First-principles data

Formula  Space group  Case  experiment  Theory  Remark  Result
β-tin-type indium antimonide  I-4m2, No. 119  (001)-plane biaxial strain: +0.5%  unstrained InSb (F-43m): volume = 34.12 Å³/atom (diffraction)  PBEsol  -  volume 27 Å³/atom
C2Si3  Cm  -1.2% uniaxial strain along [100]  -  PBEsol  -  volume 12 Å³/atom
rhombohedral ScGaAl2O6  R3, No. 146  -  -  SCAN  -  mean electron mass 0.45 m_e
orthorhombic Cs2CoC2O6  Fdd2, No. 43  -  -  PBE+U  -  lattice constant a 12.45 Å; lattice constant b 18.21 Å; lattice constant c 7.327 Å
Sr2RuTaO6  P4/mmm  +0.8% biaxial strain in the (001) plane  -  r²SCAN  -  strain normal to the (001) plane -0.332 %
monoclinic Re2WMoTe8  Pm, No. 6  at a pressure of 1.5 GPa  -  PBE+D3(BJ)  -  longest distance from Te to its first shell of neighbours 2.804 Å; change in volume -3.141 %
TiNb5N6  R32  -  -  PW91  doubtful: it includes the strain energy of another functional's geometry  energy of formation -1.5 eV/atom
monoclinic Ga6AlP2As5  Cm, No. 8  -  -  PET-OMAD-S (machine-learned potential)  -  volume 22 Å³/atom
trigonal CrTiNbN3  P-3m1, No. 164  ordered, space group P-3m1, 0% unlike pairs  -  PBEsol  -  density 6.903 g/cm³; mean distance to the nearest neighbour 2.096 Å; lattice constant a 3.008 Å; lattice constant c 14.42 Å
LaYO3  P3m1  +3% biaxial strain in the (0001) plane, other dimensions held  -  PBEsol  -  lowest optical phonon at the zone centre (negative if imaginary) 110.0 cm⁻¹; mean electronic relative permittivity 4.685; long-wavelength refractive index (mean over directions) 2.165; birefringence (extraordinary less ordinary index) -0.025
trigonal Al4Se3S  P3m1, No. 156  -  -  r2SCAN+D4  -  hole mass (harmonic mean over directions) 0.569 m_e
rhombohedral BAlN2  R3m, No. 160  -  -  PET-OMat-S (machine-learned potential)  without LO-TO splitting  top optical phonon 1001 cm-1
orthorhombic TiO2 (titanium dioxide)  Pnma, No. 62  (010)-plane biaxial strain: +1%  -  PBE  -  longest distance from Ti to its first shell of neighbours 2.016 Å; strain normal to the (010) plane -0.782 %
hexagonal SnO2 (tin dioxide)  P6222, No. 180  -  SnO2 (phase not stated): band gap = 3.5 eV (approximate value, undoped n-type)  PBE  -  calculated band gap 1.9 eV
Sn2S3Se  -  sheet, +6% uniaxial strain along the shortest lattice vector, other dimensions fixed  -  LDA  -  electron affinity 5.8 eV
trigonal CdHgSSe  P3m1, No. 156  -  -  PBEsol+D3  -  calculated band gap 0.2 eV